First-principles data

Li2Fe2PAs [P4mm], +3% biaxial strain in the (110) plane, other dimensions held by DFT (r2SCAN) → N(E) within ~0.2 eV of EF 0.506 states/eV per atom
B2 HfRu [Pm-3m], -3% biaxial strain in the (110) plane by DFT-PBEsol → lowest Γ-point phonon frequency excluding acoustic modes (imaginary reported as negative) 169.3 cm-1
cubic SnTe by hybrid DFT (HSE06) → theoretical Eg 0.3 eV; vs expt.: band gap 0.18 eV (NaCl type, 300 K)
YLuRu6C4 [P6/mmm], +2.25% biaxial strain in the (0001) plane by DFT-PBEsol → theoretical Eg 0.0 eV
W2MoO9 [Cmmm] by DFT-PBEsol → atomic volume 15 Å3/atom
NiAs-type NiS by BLYP → N(E) within ~0.2 eV of EF 0.724 states/eV per atom, mean Fermi velocity ⟨vF⟩ 3.066 10⁵ m/s
fluorite TiO2 [Fm-3m] by MACE-MPA-0+D3(BJ) (machine-learned potential) → relative energy vs. the C2/m polymorph 213.2 meV/atom
Cs2BiVO4 [C2] by PBE+U → magnetic moment per atom 0.2 μB per atom
Cs2SnBr3I3 [Fmm2], +1.2% biaxial strain in the (100) plane by DFT-PBE → unit-cell edge length a 11.46 Å, b lattice parameter 11.85 Å, cell length c 11.91 Å, density 4.126 g cm⁻³, average nearest-neighbour interatomic distance 3.067 Å, shortest center-to-vertex distance in the Br coordination polyhedron 2.669 Å
PrAlGe [I41md] by DFT (r2SCAN) → magnetic moment per atom 0.8 μB per atom; vs expt.: saturation moment per atom 0.8167 μB (along c, 2 K, saturation magnetization)
NbP [I41md], -3% biaxial strain in the (001) plane, other dimensions held by DFT-PBE → elastic strain energy 47.68 meV/atom, average in-plane stress (tensile positive) -16.55 GPa
NbCrAlC [P-6m2], +0.8% biaxial strain in the (11-20) plane by DFT (r2SCAN) → unit-cell edge length a 3.005 Å, cell length c 13.35 Å, density 5.890 g cm⁻³, average nearest-neighbour interatomic distance 2.229 Å, shortest center-to-vertex distance in the Nb coordination polyhedron 2.180 Å, longest Nb–X distance (X = first-shell neighbor) 2.188 Å